First-principles data

When Ge on the C site in LaCo3CuC (space group #191) (1 out of 6) is calculated with DFT-HSE06, the density of states within about 0.4 eV of the Fermi energy is 0.380 states/eV per atom.

We ran mBEEF on the (001) facet of LiRuO3 (space group #11) (14.2 Å slab) and found that its work function φ is 6.31 eV.

When the (11-20) facet of Sn4GeTe5 (space group #166) (8.8 Å slab) is calculated with mBEEF, the E_vac − E_CBM is 4.16 eV.

When a neutral missing Cr atom in Ti2CrN3 (space group #164) (supercell size: 48 atoms) is calculated with DFT-r2SCAN, the density of states within about 0.4 eV of the Fermi energy is 0.301 states/eV per atom, the degree of spin polarisation around E_F is -28.66 %, the total spin magnetic moment of the cell is 16.09 Bohr magnetons and the largest on-site spin moment is 2.415 Bohr magnetons.

We ran DFT-HSE06 on the (100) facet of Zr4RhGe (space group #97) (9.8 Å slab) and found that its work function φ is 3.11 eV.

When Ba3BiAsS8 (space group #156) is calculated with MS1, the ΔE_f is -1.08 eV/atom.

We ran HISS+SOC on the (010) surface of Sr2YTaO6 (space group P21/c) (5.9 Å film) and found that its calculated direct gap E_g,dir is 5.048 eV. Measurements on bulk Sr2YTaO6 (P21/c) find an optical gap of 4.7 eV (at room temperature, from the onset of optical absorption).

We ran DFT-r2SCAN on W substituting for Hg in zinc-blende HgSe (space group F-43m) (1 in 16) (remark: doubtful: the moment doesn't fit the electron count, so bands are partly filled on this k-mesh) and found that its calculated occupied-unoccupied gap is 0.000 eV.

We ran MACE-MPA-0 (machine-learned potential) on CdSn3Te4 (space group #123) and found that its volume per atom is 31.8 Å^3/atom.

When NbRh (space group Pmma) is calculated with r2SCAN+rVV10, the density of states within about 0.4 eV of the Fermi energy is 0.850 states/eV per atom.

We ran DFT-HSE06 on SrPt2CuSi2 (space group #164) and found that its density of states within about 0.2 eV of the Fermi energy is 0.274 states/eV per atom.

When a neutral C interstitial in Ti8AlC4 (space group C2/m) (26-atom cell) is calculated with DFT-HSE06, the density of states within about 0.4 eV of the Fermi energy is 0.360 states/eV per atom.

We ran PET-MAD-S 1.6 (machine-learned potential) on Ge on the As site in RuPdAs (space group #216) (1 out of 16) and found that its ΔE_sub is 0.10 eV.

When Mg2TiGa (space group P4/mmm) is calculated with MS-PBEl, the density of states within about 0.4 eV of the Fermi energy is 0.544 states/eV per atom.

We ran DFT-HSE06 on B substituting for Te in PdTe2 (space group P-3m1) (1 in 18) and found that its density of states within about 0.4 eV of the Fermi energy is 0.361 states/eV per atom.

When Ta3Nb13 (space group #38) is calculated with DFT-r2SCAN, the density of states within about 0.4 eV of the Fermi energy is 1.351 states/eV per atom.